According to PET-OMat-S (machine-learned potential), Mg2Cd3Se3S2 (space group Cm) has a V/N of 27.1 A^3/atom.

At the HSEsol+SOC level, Ge1 Na1 Sb1 (space group P6_3mc) (+2% isotropic strain within the (0001) plane) shows a V/N of 27.9 A^3/atom.

At the HSE06+D3(BJ) level, tetragonal BiOBr (space group P4/nmm) shows a V/N of 20.0 A^3/atom. In experiments on it, the volume is 20.64 Å³/atom (diffraction).

At the TM level, dizirconium silicide (space group I4/mcm) shows a V/N of 19.1 A^3/atom. In experiments on it, the volume is 19.29 Å³/atom (diffraction).

At the r²SCAN level, As1 C2 Hf4 In1 (space group P-6m2) shows a V/N of 16.7 A^3/atom.

At the PBEsol+D3(BJ) level, Ca6 Ga1 In1 O2 (space group Fm-3m) shows a V/N of 21.0 A^3/atom.

According to AM05, Cs1 Hg1 K1 Te1 (space group F-43m) has a V/N of 38.9 A^3/atom.

At the MS2 level, Al2ScZn (space group F-43m) shows a V/N of 17.1 A^3/atom.